Computed values

Task: estimate the WC result for bcc vanadium (under an applied pressure of 3 GPa).
Answer: mean atomic volume 13 Å³ per atom
In the lab, V (Im-3m) at ambient pressure shows a volume of 13.83 Å³/atom (diffraction).

Q: What does GGA-PBEsol give for LuFe6Ge3Si3 in P-6m2 (+0.8% uniaxial strain along [0001]) (remark: doubtful)?
A: The strain energy Es is 0.746 meV per atom.

Task: estimate the GGA-PBEsol result for tetragonal PbSrSn2O6 in P4/mmm (remark: doubtful).
Answer: direction-averaged hole mass mh (harmonic mean) 1.323 m0

Q: What does GGA-PBE give for orthorhombic Y3Fe3Ga8 in Immm?
A: The largest atomic spin magnetic moment is 2.400 μB.

Task: estimate the DFT-LDA result for Zn4TeSSe2 in P3m1 (+2% biaxial strain in the (0001) plane).
Answer: mean atomic volume 23 Å³ per atom

Q: What does GGA-PBE give for willemite-II silicon nitride?
A: The ρ_calc is 3.408 g/cm3, the mean nearest-neighbor separation is 1.756 Å, the unit cell dimension a is 6.490 Å and the shortest Si nearest-neighbor distance is 1.756 Å.
Experimentally, Si3N4 (phase not stated) has a density of 3.19 g/cm³ (theoretical density).

Q: What does r²SCAN give for trigonal CaTiO2S in P3m1?
A: The direction-averaged hole mass mh (harmonic mean) is 0.815 m0.

Q: What does GGA-PBEsol give for Ge3Si in C2/m (-2% biaxial strain in the (001) plane)?
A: The strain energy Es is 8.836 meV per atom and the average in-plane stress (tensile positive) is -3.270 GPa.

Task: estimate the GGA-PBE result for GeO2 in P42/mnm (on the lattice of TiO2).
Answer: mean nearest-neighbor separation 1.936 Å and average nearest-neighbor distance at the 6-coordinate Ge site 1.972 Å

Q: What does PET-MAD-S 1.6 (machine-learned potential) give for rock-salt LuS in Fm-3m?
A: The E_f is -2.2 eV/atom.
When it is measured, the formation enthalpy is -416.6 kJ/mol (powder, 298 K, Knudsen effusion mass spectrometry with Gibbs-Duhem integration).

Q: What does GGA-PBEsol give for a two-dimensional (2D) nanosheet of CrSSe (lattice parameters set to VSSe values)?
A: The DOS near EF (about ±0.2 eV) is 0.959 states/eV per atom, the spin polarization near the Fermi level is 77.22 % and the largest atomic spin magnetic moment is 2.077 μB.

Task: estimate the PW91 result for a two-dimensional (2D) nanosheet of Bi2Te2S (uniaxial strain of +3.6% parallel to the shortest primitive vector).
Answer: computed band gap 0.8 eV

Task: estimate the PET-OMat-S+D3(BJ) (machine-learned potential) result for rock-salt NaF in Fm-3m (-1% biaxial strain in the (111) plane).
Answer: strain energy Es 0.773 meV per atom and average in-plane stress (tensile positive) -0.990 GPa

Task: estimate the DFT-LDA result for orthorhombic FeCoPtNi in Pmmm.
Answer: density of states at the Fermi level 0.757 states/eV per atom, Fermi velocity averaged over the Fermi surface 3.612 10⁵ m/s, spin polarization near the Fermi level -22.26 % and largest atomic spin magnetic moment 2.739 μB

Task: estimate the GGA-PBE result for DyFe4Al8 in I4/mmm.
Answer: unit cell dimension a 8.697 Å and lattice constant c 5.020 Å

Q: What does PET-MAD-S 1.6 (machine-learned potential) give for tetragonal Cd2ZnN2 in I4/mmm?
A: The E_f is 0.3 eV/atom.